Computed values

A (100) slab of intermetallic MnFe$_{2}$Ni [I4/mmm] (3.5 Å thick) was studied in DFT-PBEsol, where its work function Φ equals 4.27 eV.

A neutral In vacancy (next to 4 P) in In3Al2NP4 [Cm] (30-atom cell) was studied in DFT-PBEsol (remark: doubtful: the moment doesn't fit the electron count, so bands are partly filled on this k-mesh), where its total spin moment m$_{s}$ of the cell equals 0.888 Bohr magnetons and its maximum local spin moment equals 0.171 Bohr magnetons.

CaNbB4 [P6/mmm] was studied in r2SCAN+D3(BJ), where its formation enthalpy equals -0.62 eV/atom.

Within SevenNet-l3i5 (machine-learned potential), a neutral Rh-site vacancy in intermetallic Ti$_{2}$Ru$_{3}$RhAl$_{2}$ [Pmm2] (32-atom simulation cell, with respect to the elemental phases) is found to have an E$_{form}$ of 2.22 eV.

Si substituting for P (site 2 of 2) in B2PSb [R3m] (1 in 18) was studied in DFT (r2SCAN) (remark: doubtful), where its substitution energy E$_{sub}$ equals 0.44 eV.

A (110) slab of rubidium silver rhodium chloride Rb$_{2}$AgRhCl$_{6}$ [Fm$\bar{3}$m] (10.5 Å thick) was studied in hybrid DFT (HSE06), where its electron affinity (EA) equals 5.36 eV.

Within hybrid DFT (HSE06), a neutral Au-site vacancy (12-fold site) in intermetallic NiAu$_{3}$ [P4/mmm] (supercell of 32 atoms) (remark: doubtful: the average over energy may be far from the value at the Fermi level itself, and can even change the other way) is found to have a D(E) averaged from about 0.4 eV below to about 0.4 eV above E$_{F}$ of 0.482 states/eV per atom.

A slab model of the (10$\bar{1}$0) surface of tantalum chromium aluminum carbide TaCrAlC (roughly 8 angstroms thick, using the ordered phase's crystallographic axes, outermost aluminum atoms replaced by silicon) was studied in HISS, where its D(E) averaged from about 0.2 eV below to about 0.2 eV above E$_{F}$ equals 0.231 states/eV per atom, its degree of spin polarisation around E$_{F}$ equals -3.62 % and its maximum local spin moment equals 2.965 Bohr magnetons.

Within MACE-MPA-0 (machine-learned potential), CoRu$_{3}$GeSi$_{3}$ [R3] is found to have a volume of 13.0 Å^3/atom.

A neutral Cl vacancy (site 1 of 2) in Cs4Cl3Br [I4/mmm] (32-atom cell, from the pure elements) was studied in DFT (LDA) (remark: doubtful: it includes the strain energy of another functional's geometry), where its E$_{form}$ equals 5.27 eV.

Within DFT-PBEsol, a Ti-on-Ta substitution (3-fold site) in Ta$_{3}$AlC$_{2}$ MAX phase (1/24 substitution) is found to have a substitution energy E$_{sub}$ of -0.57 eV.

Within DFT (r2SCAN), KTlCdSnTe$_{4}$ [I222] is found to have a calculated bandgap energy of 1.36 eV.

Measurements on Cs3NaMo2O8 (P-3m1) find a = 6.344, c = 8.219 Å (powder, 295 K, X-ray diffraction). glaserite-type Cs$_{3}$NaMo$_{2}$O$_{8}$ was studied in DFT (r2SCAN), where its lattice parameter along the a axis equals 6.330 Å and its cell parameter along the c axis equals 8.231 Å.

A (010) slab of intermetallic TiNbNi [Ima2] (9.1 Å thick) was studied in hybrid DFT (HSE06), where its calculated bandgap energy equals 0.00 eV.

A (001) slab of titanium chromium carbide Ti$_{2}$Cr$_{2}$C$_{3}$ [C2/m] (9.6 Å thick) was studied in DFT-PBEsol, where its mean distance to the closest neighbouring atom equals 1.949 Å, its distance between the top and bottom atomic planes of the slab equals 7.924 Å and its smallest interatomic separation equals 1.837 Å.

Within DFT (r2SCAN), a (010) slab of lanthanum cobalt carbide LaCoC$_{2}$ [Cc] (13.5 Å thick) is found to have a mean distance to the closest neighbouring atom of 1.826 Å, a distance between the top and bottom atomic planes of the slab of 11.96 Å and a smallest interatomic separation of 1.339 Å.

Within DFT-PBEsol, intermetallic Ir$_{2}$In$_{5}$ [C2/c] is found to have a D(E) averaged from about 0.4 eV below to about 0.4 eV above E$_{F}$ of 0.303 states/eV per atom, a Hill-averaged shear modulus G$_{H}$ of 32.96 GPa, a polycrystalline Young's modulus (Hill) of 89.66 GPa, a Poisson's ratio (Voigt–Reuss–Hill average) of 0.360, a longitudinal wave velocity of the polycrystalline aggregate of 3.663 km/s and an isotropic aggregate V$_{S}$ of 1.713 km/s.

A (100) slab of InSbTe$_{4}$ [C2/m] (11.1 Å thick) was studied in DFT (r2SCAN), where its D(E) averaged from about 0.2 eV below to about 0.2 eV above E$_{F}$ equals 0.562 states/eV per atom.

Within vdW-DF3-opt2, a (110) slab of intermetallic Zr$_{2}$TaRh [P4/mmm] (4.6 Å thick) is found to have a D(E) averaged from about 0.2 eV below to about 0.2 eV above E$_{F}$ of 1.127 states/eV per atom.

Within DFT (r2SCAN), the barium scandium aluminum oxide Ba$_{6}$Sc$_{3}$AlO$_{12}$ [Amm2] is found to have a formation enthalpy of -3.29 eV/atom.

Within hybrid DFT (HSE06), intermetallic TiRh$_{2}$ [Cmmm] (remark: doubtful: it includes the strain energy of another functional's geometry) is found to have a formation enthalpy of -0.89 eV/atom.

Ba4Au3 [P-1] was studied in PET-MAD-S 1.6 (machine-learned potential), where its lowest ω$_{opt}$(Γ) (< 0 if imaginary) equals 32.76 cm-1.

The (11-20) surface of BeCd3S2Te2 [R3m] (8.4 Å film) was studied in DFT (r2SCAN), where its electron affinity (EA) equals 3.85 eV.

Within DFT-PBEsol, a neutral Zr-site vacancy (site 1 of 3) in zirconium niobium nitride Zr$_{3}$Nb$_{4}$N$_{7}$ [Cm] (42-atom simulation cell, with respect to the elemental phases) is found to have an E$_{form}$ of 2.77 eV.